Computed values

crystal & symmetry & system & measured & theory & remark & result \\
\hline
2H β-GaSe & - & under uniaxial strain of +0.75% in the [1-100] direction & unstrained GaSe (P63/mmc): band gap = 2.0 eV & HSE06+D3 & - & calculated E_gap 1.87 eV \\
Ta4Mo & R-3m & under uniaxial strain of +1.5% in the [11-20] direction & - & PBEsol & - & cell volume per atom 17.2 Å³/atom \\
ordered CoS0.5Te0.5 & P-4m2 & - & - & SCAN & doubtful: the cell isn't fully relaxed & cell volume per atom 17.2 Å³/atom \\
ZrTe & P-6m2 & - & - & PBEsol & - & elastic stiffness constant C33 206.0 GPa; elastic stiffness constant C44 114.5 GPa; VRH Poisson's ratio 0.251; longitudinal sound velocity v_l (polycrystalline) 4.930 km/s; aggregate shear-wave velocity V_S 2.842 km/s; Debye temperature derived from elastic moduli 328.8 K \\
Ta4Nb2C3 & P31m & - & - & HSE06 & without LO-TO splitting & highest phonon wavenumber at q = 0 (without LO–TO splitting) 690 1/cm \\
Rb2Na2HfTe4 & C222 & constrained to the Cs2Na2HfTe4 lattice & - & r²SCAN & without LO-TO splitting & highest phonon wavenumber at q = 0 (without LO–TO splitting) 217 1/cm \\
KAuTe2 & P4/mbm & - & - & r²SCAN & - & formation enthalpy -0.62 eV/atom \\
ZrRuIrSi2 & I-4m2 & - & - & r²SCAN & - & calculated E_gap 0.00 eV \\
MgZn3Se3Te & P3m1 & - & - & r²SCAN & - & formation enthalpy -0.90 eV/atom \\
Zr5Ta & P-62m & - & - & EAM (force field) & - & cell volume per atom 22.4 Å³/atom \\
ordered Si0.5Ge0.5 & R-3m & - & Si0.5Ge0.5 (alloy, amorphous): optical gap = 1.45 eV (film, hydrogenated a-Si,Ge:H, about 50 at.% Ge, glow discharge, Tauc plot) & optPBE-vdW & - & calculated E_gap 0.36 eV \\
NbVRuC & P-3m1 & - & - & PBEsol & - & DOS near E_F (about ±0.2 eV) 0.734 states/eV per atom; G_H 78.52 GPa; Young's modulus (Voigt–Reuss–Hill average) 214.1 GPa; elastic stiffness constant C11 407.4 GPa; elastic stiffness constant C12 196.4 GPa; elastic stiffness constant C13 166.1 GPa \\
CrMo & Fd-3m & - & - & RPA@r2SCAN & - & formation enthalpy 0.08 eV/atom \\
ordered EuRh2As0.5P1.5 & Amm2 & - & - & PET-OMat-S (machine-learned potential) & - & frequency of the lowest Γ-point optical mode (negative values denote imaginary frequencies) 80.03 1/cm \\
CuSbSn & P4/nmm & - & - & r²SCAN & doubtful & DOS near E_F (about ±0.2 eV) 0.279 states/eV per atom \\
CoNiCu10 & C2/m & - & - & PBEsol+SOC & doubtful: it includes the strain energy of another functional's geometry & mixing enthalpy with respect to C2/m NiCu5 and C2/m CoCu5 -0.301 meV/atom \\
LiZnN & F-43m & +0.5% uniaxial strain along [111] & - & PET-OMat-S+D3(BJ) (machine-learned potential) & without LO-TO splitting & highest phonon wavenumber at q = 0 (without LO–TO splitting) 484 1/cm \\
Sc3AlN & Pm-3m & - & - & OFR2 & - & DOS near E_F (about ±0.2 eV) 0.471 states/eV per atom \\
HgIn4Sb4S & R3m & - & - & PBEsol & - & a-axis length 4.557 Å; lattice constant c 54.92 Å; density ρ 5.947 g cm⁻³; mean nearest-neighbour distance 2.726 Å; minimum first-shell distance around In 2.488 Å; maximum first-shell bond length around indium 2.823 Å \\
CuC4N2H4Cl2 & C2/m & P = 3 GPa & - & rVV10 & - & total magnetic moment per atom 0.08 μB/atom \\
rocksalt CaO & Fm-3m & under biaxial strain of +1% in the (110) plane & unstrained CaO (Fm-3m): highest zone-centre phonon = 295 cm⁻¹ (infrared dielectric response) & BLYP+D3 & without LO-TO splitting & highest phonon wavenumber at q = 0 (without LO–TO splitting) 284 1/cm \\
AgMg2Ga & R3m & - & - & SOGGA & - & cell volume per atom 18.3 Å³/atom \\
YPb2SbO6 & C2/m & +3% shear deformation between [001] and [010] & - & r²SCAN & - & frequency of the lowest Γ-point optical mode (negative values denote imaginary frequencies) -45.88 1/cm \\
ordered In0.5Al0.5Se & C2/c & - & - & PBEsol & - & density ρ 4.955 g cm⁻³; mean nearest-neighbour distance 2.589 Å; a-axis length 10.10 Å; b 8.102 Å; lattice constant c 6.172 Å; lattice angle β of the conventional cell 127.3 degrees \\
ordered Sr0.5Ca0.5AgCuSi2 & C222 & - & - & mBEEF & - & formation enthalpy -0.27 eV/atom \\
ordered SrRu2Si1.5Ge0.5 & Amm2 & - & - & PBEsol & doubtful: it relaxed to a cell whose proportions differ from the given one's by over 8% & cell volume per atom 18.0 Å³/atom \\
Zr6Ta3Ir2Rh & Cmmm & biaxially strained by +2.25% in the (100) plane, cell otherwise fixed & - & optB88-vdW & - & DOS near E_F (about ±0.4 eV) 0.935 states/eV per atom \\
LiSrP & P-6m2 & - & - & AM05 & - & frequency of the lowest Γ-point optical mode (negative values denote imaginary frequencies) 129.2 1/cm \\
CaAg3Ga2 & Cmmm & under biaxial strain of -1% in the (001) plane & - & optB88-vdW & - & DOS near E_F (about ±0.2 eV) 0.343 states/eV per atom \\
Zn2MgAl2 & I4/mmm & - & - & vdW-DF-cx & - & DOS near E_F (about ±0.2 eV) 0.282 states/eV per atom \\
tungstenite (WS2) & P6_3/mmc & under uniaxial strain of +2% in the [1-100] direction & unstrained WS2 (P63/mmc): smallest direct gap = 2.0 eV (300 K, A exciton transition energy, exciton binding not added) & HSE06+D3(BJ) & - & calculated E_g^dir 2.126 eV \\
CoCuAl2 & Fm-3m & constrained to the IrCuAl2 lattice & - & HSE06 & - & calculated E_gap 0.00 eV \\